NiAuSn4 (P4/mmm), (101) surface, 14.9 Å film
functional: HSE
calculated bandgap energy: 0.00 eV

CuPtSb(010) slab (Cmce), 12.0-Å-thick slab
functional: HSE
calculated bandgap energy: 0.00 eV

HfZr2NbN4(11-20) slab (R3m), 4.8-Å-thick slab
functional: r²SCAN
calculated bandgap energy: 0.00 eV

Pb4SnSe4Te(010) slab (Cm), 4.3-Å-thick slab
functional: HSE12s
calculated bandgap energy: 1.77 eV
lab value: bulk Pb4SnSe4Te (alloy, Fm-3m): band gap = 0.14 eV (300 K, handbook value)

Mg2ZnN2(110) slab (I4/mmm), 6.6-Å-thick slab
functional: HSE
calculated bandgap energy: 1.87 eV

NbIr2 (P-1)
functional: PBEsol+DMFT
calculated bandgap energy: 0.00 eV

CoNiGe2(010) slab (Pmn21), 10.6-Å-thick slab
functional: r²SCAN
calculated bandgap energy: 0.00 eV

bismuth orthoborate (BiBO3) (P21/c), (100) slab, 12.4-Å-thick slab
functional: HSE
calculated bandgap energy: 4.86 eV

V4Rh5, slab model of the (100) surface, approx. thickness: 8 Å, orientation: {110} (parent cubic basis), substitution: Ru for outermost Rh
functional: HSE12
calculated bandgap energy: 0.00 eV

PtIrCu2Al6 (Cm)
functional: r²SCAN
calculated bandgap energy: 0.00 eV

ordered TlGaS1.5Te0.5 (Pm)
functional: B1WC
calculated bandgap energy: 0.83 eV

Ti3Ni2AgAl15 (Cm)
functional: HSE
calculated bandgap energy: 0.00 eV

ordered Sn0.2Si0.8 (Imm2)
functional: r²SCAN
calculated bandgap energy: 0.44 eV

BaPt (P63/mmc), (11-20) surface, 7.5 Å film
functional: HSE12
calculated bandgap energy: 0.00 eV

IrRh2S8 (P-1)
functional: GGA-PBEsol
calculated bandgap energy: 0.00 eV

SrRhZn, slab model of the (100) surface, about 9 Å thick, orientation given in the ordered crystal's axes, with cobalt in place of the outermost rhodium
functional: HSE
calculated bandgap energy: 0.00 eV

Nb6PtGa (I4/mmm), (100) surface, 11.9 Å film
functional: HSE
calculated bandgap energy: 0.00 eV

YbSn3(111) slab (Pm-3m), 10.7-Å-thick slab
functional: r²SCAN+D3(BJ)
remark: 4f levels left out
calculated bandgap energy: 0.00 eV

Sr2AgBi(110) slab (Fm-3m), 14.0-Å-thick slab
functional: GGA-PBEsol
calculated bandgap energy: 0.00 eV

AgNi2GaF8(100) slab (Cmmm), 10.0-Å-thick slab
functional: WC
calculated bandgap energy: 0.16 eV

MgLa2HfO6(11-20) slab (R-3), 11.4-Å-thick slab
functional: HISS
calculated bandgap energy: 5.81 eV

Th2NSbO, (100) film, about 10 Å thick, with Zr for the outermost Th
functional: HISS
calculated bandgap energy: 0.00 eV

Ti2Co (I4/mmm)
functional: HSE
calculated bandgap energy: 0.00 eV
lab value: Ti2Co (Fd-3m): band gap = 0 eV (a metal, no gap)

InSbO3(11-20) slab (R3m), 8.9-Å-thick slab
functional: HSE
calculated bandgap energy: 4.07 eV

ordered Cd0.2Hg0.8Se0.2S0.2Te0.6 (Pm)
functional: r²SCAN
calculated bandgap energy: 0.00 eV

La3Rh2Ga3 (P-62m)
functional: GGA-PBEsol
calculated bandgap energy: 0.00 eV

MnNi5(010) slab (Cmmm), 15.7-Å-thick slab
functional: HSEsol
calculated bandgap energy: 0.00 eV

stannite CuZn2InS4(100) slab, 10.8-Å-thick slab
functional: HLE16
calculated bandgap energy: 2.21 eV

ZnSb2(001) slab (P21/c), 8.6-Å-thick slab
functional: HSE
calculated bandgap energy: 1.17 eV

Mg2LaPd (Cmcm), (010) surface, 10.4 Å film
functional: HSE
calculated bandgap energy: 0.00 eV

ordered YTe0.5Se0.5(110) slab (P4mm), 8.7-Å-thick slab
functional: HSE
calculated bandgap energy: 0.00 eV

Ir5CoAl4 (P4/mmm)
functional: PBEsol+DMFT
calculated bandgap energy: 0.00 eV